RbPrSe2 (R-3m): theory against experiment

Lattice constant c: calculated: DFT-PBEsol 23.57 Å | lab: 23.655 Å (153 K, diffraction)
Lattice constant a: calculated: DFT-PBEsol 4.305 Å | lab: 4.352 Å (153 K, X-ray diffraction)
Volume: calculated: MACE-MPA-0 (machine-learned potential) 33.96 Å³/atom; DFT-PBE 33.85 Å³/atom; DFT-PBEsol 31.51 Å³/atom; CHGNet 0.3.0 (machine-learned potential) 34.08 Å³/atom; r²SCAN+rVV10 32.74 Å³/atom | lab: 32.34 Å³/atom (153 K, diffraction)